DFT results

With PET-MAD-S 1.6 (machine-learned potential), we obtain for ordered Ba$_{0.75}$Sr$_{0.25}$Po (space group Pm$\bar{3}$m) a volume of 44.3 Å³ per atom.
With MACE-MPA-0 (machine-learned potential), we obtain for Au$_{3}$InSbBi (space group P2$_{1}$/m) a shear modulus (Hill average) of 8.58 GPa, a Young's modulus (Hill average) of 24.26 GPa, a Poisson's ratio (Hill average) of 0.413, a longitudinal speed of sound in a polycrystal of 2.202 km/s, a transverse speed of sound in a polycrystal of 0.847 km/s and an elastic Debye temperature of 99.16 K.
Calculations on Cd$_{3}$Hg$_{2}$Se$_{2}$Te$_{3}$ (space group Cm) (+1.6% biaxial strain in the (001) plane) with r2SCAN yield a volume of 33.4 Å³ per atom.
With PBEsol, we obtain for Ti2NbMo5 (space group P4/mmm) a density of states within about 0.4 eV of the Fermi level of 0.944 states/eV per atom and an energy relative to the I4/mmm order of -2.526 meV/atom.
With rVV10, we obtain for GeH$_{3}$Cl (chlorogermane) (space group Cmc2$_{1}$) (remark: without LO-TO splitting) a highest zone-center phonon of 2137 cm⁻¹.
Calculations on AgCd2InSe4 (space group Cm) with SOGGA yield a formation energy of -0.41 eV per atom.
With PET-OMAD-S (machine-learned potential), we obtain for MgCu$_{2}$PbSe$_{4}$ (space group I$\bar{4}$) a shear modulus (Hill average) of 15.72 GPa, a Young's modulus (Hill average) of 43.01 GPa, an elastic constant C11 of 67.12 GPa, an elastic constant C12 of 48.00 GPa, an elastic constant C13 of 48.29 GPa and an elastic constant C33 of 66.06 GPa.
Calculations on P (space group Pm-3m) with optB88-vdW yield a volume of 15.1 Å³ per atom. In the lab, P (Cmce) shows a volume of 19.03 Å³/atom (293 K, diffraction).
Calculations on ordered W$_{0.25}$Mo$_{0.75}$Se$_{2}$ (space group P$\bar{6}$m2) (-3% biaxial strain in the (0001) plane, other dimensions held) with MGGAC yield an electron effective mass of 0.48 electron masses.
Calculations on orthorhombic tungsten trioxide (space group Pbcn) (+1.2% uniaxial strain along [001]) with HSE06 yield a volume of 13.8 Å³ per atom. In experiments on unstrained WO3 (P21/c), the volume is 13.22 Å³/atom (diffraction).
With PBEsol, we obtain for Pt$_{2}$MoTeSe$_{5}$ (space group Cm) a formation energy of -0.31 eV per atom.
With EAM (force field), we obtain for hexagonal close-packed aluminum a volume of 17.0 Å³ per atom. Measurements on Al (Fm-3m) find a volume of 16.60 Å³/atom (diffraction).
With PET-OMat-S (machine-learned potential), we obtain for Nb$_{5}$MnIr$_{4}$ (space group P4/mmm) a formation energy of -0.39 eV per atom.
With mBEEF, we obtain for the cesium ruthenium fluoride Cs2RuF6 (space group #225) (remark: doubtful: it includes the strain energy of another functional's geometry) a formation energy of -2.57 eV per atom.
With LDA, we obtain for NpOI (space group P4/nmm) a largest spin moment on one atom of 3.625 μB.
Calculations on monoclinic ReMo4S9Te (space group Cm) (-2.4% biaxial (001) strain at constant perpendicular cell length) with r2SCAN+D3(BJ) yield a density of states within about 0.4 eV of the Fermi level of 0.369 states/eV per atom, a spin polarisation near the Fermi level of 18.37 % and a largest spin moment on one atom of 0.512 μB.
Calculations on USbBi (space group P4/nmm) (+2.4% biaxial strain in the (100) plane) with SevenNet-0 (machine-learned potential) yield a volume of 29.3 Å³ per atom.
With r2SCAN, we obtain for LiLuCl4 (space group I41/a) a calculated band gap of 5.30 eV.
With r2SCAN, we obtain for Sc$_{3}$SbTe$_{2}$ (space group C2/c) a formation energy of -1.26 eV per atom.
Calculations on KSrHgSb (space group P$\bar{4}$3m) with PET-OMat-S+D3(BJ) (machine-learned potential) yield a volume of 32.6 Å³ per atom.
Calculations on ScCu$_{2}$O$_{4}$ (space group I4$_{1}$/a) with r2SCAN yield a formation energy of -1.84 eV per atom.
Calculations on Nb$_{5}$VRhNi (space group Pmm2) with HSE06 yield a calculated band gap of 0.00 eV.
Calculations on Ag$_{2}$CoNiAl$_{4}$ (space group P4mm) with PBEsol yield a transverse speed of sound in a polycrystal of 2.751 km/s and an elastic Debye temperature of 383.8 K.
With r2SCAN, we obtain for RbVBr3 (space group P63/mmc) a volume of 31.0 Å³ per atom. In experiments on it, the volume is 29.85 Å³/atom (diffraction).
Calculations on Rb$_{2}$CaF$_{2}$I$_{2}$ (space group I4/mmm) with r2SCAN yield a formation energy of -2.71 eV per atom.
With PBEsol, we obtain for Pd$_{6}$NiAu (space group P4/mmm) (spins alternating (100) planes) a calculated band gap of 0.00 eV.
Calculations on CoNiCu (space group P4/nmm) with revTPSS yield a magnetic moment of 0.73 μB per atom.
With optB86b-vdW, we obtain for Mo$_{2}$GaC MAX phase (+1.5% uniaxial strain along [11-20]) a density of states within about 0.2 eV of the Fermi level of 0.585 states/eV per atom.
With r2SCAN, we obtain for In$_{4}$P$_{2}$BiSb (space group Pm) (Pm order with 50% unlike pairs) a formation energy of -0.19 eV per atom.
Calculations on ordered NiGe$_{0.5}$Si$_{0.5}$ (space group Pmc2$_{1}$) (+1.6% uniaxial strain along [100]) with PBEsol yield a volume of 12.5 Å³ per atom.
With PBEsol, we obtain for Nb$_{2}$SN (space group P6$_{3}$/mmc) an elastic constant C33 of 313.1 GPa, an elastic constant C44 of 67.66 GPa, a Poisson's ratio (Hill average) of 0.398, a longitudinal speed of sound in a polycrystal of 5.477 km/s, a transverse speed of sound in a polycrystal of 2.252 km/s and an elastic Debye temperature of 321.2 K.
Calculations on PdNb$_{2}$Te$_{6}$ (space group C2/m) (-4.5% uniaxial strain along [010]) with r2SCAN+rVV10 yield a calculated band gap of 0.00 eV.